DFT results

[HSEsol] YTa2O5N (Pc): computed min. direct gap = 4.16 eV, density = 8.40 g/cm3, ΔE vs. competing phases = 58 meV per atom
[r2SCAN+rVV10] Th2CBr2 (R-3m): magnetic moment = 0.00 μ_B/atom
[HSE] Ca11Si6C6 (P21/c): density = 2.27 g/cm3, ΔE vs. competing phases = 106 meV per atom
[r²SCAN] Na2AuSb (Cmcm), temperature: 600, carriers: electrons, doping: 19: AMSET n-type PF_best/PF_worst at 600 K and the optimal doping for the best axis = 8.2, ZT at optimal n-type doping (T = 600 K, assumed κ_L) = 0.65, deformation potential constant E_1 for electrons = 2.0 eV, ε_∞ (AMSET input) = 13.9
[r²SCAN] CuAl2-type Ta2Ni, (312) surface plane, no spin: work function φ = 4.25 eV
[r2SCAN+U] Be4Ti5B8O26 (I-4): magnetic moment = 0.00 μ_B/atom
[revTPSS] Y2Os3In (R-3m): volume per atom = 18.8 Å³ per atom
[r²SCAN] barium orthotellurate (Ba3TeO6) (I4/m), (130) surface plane: surface formation energy = 0.91 J m-2
[HSE] Ti3O4(TeO3)2 (P-1): computed min. direct gap = 4.02 eV, computed band gap including spin-orbit coupling = 3.85 eV, density = 5.10 g/cm3, ΔE vs. competing phases = 37 meV per atom
[GGA-PBEsol] Co3BeSi4 (I-4m2): B_0 = 199 GPa
[an independent-particle absorption spectrum (r2SCAN+rVV10, shifted to HSE06's gap)] technetium triiodide (TcI3) (Pmmn), gap: HSE06, wavelength: 589, thickness: 30: computed absorption onset offset E_onset − E_g = 0.01 eV, refractive index at 589 nm = 2.94, birefringence Δn at 589 nm = 0.410
[HSE] Mg6ZnBe5Si6O24 (P1): computed energy gap = 6.55 eV
[HSE] realgar (As4S4) (P21/c): computed energy gap = 2.26 eV; vs expt.: band gap 2.4 eV (α-realgar)
[r²SCAN] vanadium pentoxide (V2O5) (P4/nmm): volume per atom = 12.8 Å³ per atom; vs expt.: V2O5 (Pmmn): volume 12.65 Å³/atom (diffraction)
[r²SCAN] SrLaCeN3 (P3m1), (10-11) surface: surface formation energy = 0.96 J m-2
[GGA-PBEsol] ScW2C3 (P63/mmc): B_0 = 309 GPa
[HSE] Ca2Ga2O5 (Pbca): computed energy gap = 4.91 eV
[HSE] Mg3HgTe4 (P-4m2): computed energy gap = 2.08 eV
[linear response in r2SCAN] ThPt (Cmcm): λ_ep (r2SCAN) = 0.35
[r2SCANh] Ag3TaSe4 (P-43m): volume per atom = 30.5 Å³ per atom
[r2SCAN+rVV10] V6GaAs (F4132): volume per atom = 13.2 Å³ per atom
[r²SCAN] CsB2AsO6 (Pna21): density = 3.80 g/cm3, cohesive energy = 5.39 eV atom⁻¹
[Boltzmann equation in r2SCAN+U] MgNiO2 (I41/amd), temperature: 300: average phonon linewidth-to-frequency ratio at room temperature from the Boltzmann transport equation with r2SCAN+U = 1.02 %, wave-like tunneling fraction of the lattice thermal conductivity at room temperature from the Boltzmann transport equation with r2SCAN+U = 1.29 %
[HSE] inverse perovskite Ba3GeO (Pnma): computed energy gap = 0.64 eV; vs expt.: optical gap 0.58 eV (at an unstated temperature, by diffuse reflectance, on a polycrystal)
[r2SCAN+rVV10] NiAs-type magnesium polonide (P63/mmc): shear modulus of elasticity = 20 GPa, Young's modulus (Y) = 52 GPa
[r²SCAN] RbCu6As2 (I4/mmm): formation energy = -0.10 eV atom⁻¹
[r²SCAN] YSc2N3 (P-3m1): B_0 = 195 GPa
[r2SCAN+U] La3Ni2O7 (Cmcm): volume per atom = 12.7 Å³ per atom; vs expt.: volume 12.56 Å³/atom (diffraction)
[r2SCAN, at 300 K with vibrations] Zn3BeSi2O8 (R3): equilibrium volume at room temperature (r2SCAN + phonons) = 11.41 Å³ per atom
[r²SCAN] Cd2ZnAlSi2As5S (P1), (1-20) surface plane: surface formation energy = 0.58 J m-2
[derived from displacements and Berry phases for the dielectric response (r2SCAN+U+rVV10)] Cu(BF4)F (P-1): lowest polar transverse optical phonon frequency ω_TO = 133 cm-1
[r2SCAN with spin-orbit coupling, by independent particles and with the shift to HSE06's gap, where absorption reaches 1 per μm] Rb2Te2 (Pbam), gap: HSE06, wavelength: 589, thickness: 500 (remark: by direct transitions alone, 0.31 eV above the indirect gap): absorption onset (α = 1 μm⁻¹) with SOC = 1.20 eV